Calculated properties

Within HSE06, Pb7Ni8TiI8O48 (space group P1) is found to have a calculated electronic band gap of 1.96 eV.
Within HSE06, zinc blende LiF is found to have a calculated electronic band gap of 10.10 eV. When LiF (Fm-3m) is measured, the band gap is 14.2 eV.
Hf7MoO16 (space group P1) was studied in r²SCAN0, where its calculated electronic band gap equals 4.33 eV.
Cd2SiTe4 (space group I-4, tetragonal) was studied in HSE06, where its calculated electronic band gap equals 1.84 eV.
parkerite-type Ni3Bi2S2 was studied in HSE06 with spin-orbit coupling, where its calculated electronic band gap equals 0.00 eV. As measured, it has a band gap of 0 eV (a metal, no gap).
CuHg2GaTe4 (space group I-42m, tetragonal) was studied in HSE06, where its calculated electronic band gap equals 0.53 eV.
Within r²SCAN, Ti6Al7 (space group R-3m, rhombohedral) is found to have a calculated electronic band gap of 0.00 eV.
Within HSE06, PbZr4S8 (space group R-3m, rhombohedral) is found to have a calculated electronic band gap of 0.00 eV.
Mg3Mn5O4(BO3)4 (space group P1) was studied in r²SCAN+U, where its calculated electronic band gap equals 1.11 eV.
BN4S4F3 (space group P2_1/c, monoclinic) was studied in HSE06, where its calculated electronic band gap equals 2.45 eV.
Within r²SCANh, cubic CdS (space group F-43m, cubic) is found to have a calculated electronic band gap of 2.13 eV. As measured, CdS (F-43m) has a band gap of 2.42 eV (sphalerite, 298 K).
Within HSE06, Cd2Ga2O5 (space group Pbca, orthorhombic) is found to have a calculated electronic band gap of 2.35 eV.
Ag2InGaTe2Se2 (space group C2) was studied in HSE06, where its calculated electronic band gap equals 1.12 eV.
Within an optimally tuned hybrid with spin-orbit coupling, BeGeN2 (space group Pna21) is found to have a calculated electronic band gap of 5.55 eV. Experiment gives BeGeN2 (Pmc21) a band gap of 4.9 eV (powder, diffuse reflectance).
Ag2BeGeSe4 (space group I-4, tetragonal) was studied in G0W0 with spin-orbit coupling, where its calculated electronic band gap equals 1.79 eV.
Within GW (G₀W₀@HSE06), BaAl2O(BO3)2 (space group R32) (start: HSE06) is found to have a calculated electronic band gap of 8.48 eV. When it is measured, the optical gap is 6.19 eV.
Ag3PSe4 (space group Pmn2_1, orthorhombic) was studied in HSE06, where its calculated electronic band gap equals 1.41 eV.
Bi(N3)3 (space group P-1, triclinic) was studied in r²SCAN+D4, where its calculated electronic band gap equals 2.53 eV.
W15RhB16 (space group C2, monoclinic) was studied in r²SCAN, where its calculated electronic band gap equals 0.00 eV.
Rh4Ge5 (space group P-4c2, tetragonal) was studied in HSE06, where its calculated electronic band gap equals 0.00 eV.
Ti12Sn3O30(NO2) (space group C2, monoclinic) was studied in r²SCANh, where its calculated electronic band gap equals 2.51 eV.
CuGa3As2Te2 (space group Fmm2, orthorhombic) was studied in HSE06+D3, where its calculated electronic band gap equals 1.20 eV.
CaSbO3 (space group P21/c) was studied in HSE06, where its calculated electronic band gap equals 2.45 eV.
InAl3P4 (space group P-43m, cubic) (start: r²SCAN) was studied in GW (G₀W₀@r²SCAN), where its calculated electronic band gap equals 2.68 eV.
W24Mo7Sn (space group Fm-3m, cubic) was studied in GGA-PBEsol, where its calculated electronic band gap equals 0.00 eV.
ZnAlAsSe (space group Pmn2_1, orthorhombic) was studied in DD-r²SCANH with spin-orbit coupling, where its calculated electronic band gap equals 2.78 eV.
ErPaO4 (space group P4/mmm, tetragonal) was studied in r²SCAN (remark: 4f levels left out), where its calculated electronic band gap equals 2.86 eV.
Zn16Nb7SbN24 (space group Pm) was studied in r²SCANh, where its calculated electronic band gap equals 3.15 eV.
Within r²SCANh, Mg3ZnS4 (space group Pmn2_1, orthorhombic) is found to have a calculated electronic band gap of 4.37 eV.
Rb4AuI3 (space group Cmmm, orthorhombic) was studied in r²SCAN+rVV10, where its calculated electronic band gap equals 3.60 eV.
Within HSE06, In16Nb15MoO48 (space group P1, triclinic) is found to have a calculated electronic band gap of 0.59 eV.
Within HSE06, Ga3AsTe2Se (space group Cm, monoclinic) is found to have a calculated electronic band gap of 1.38 eV.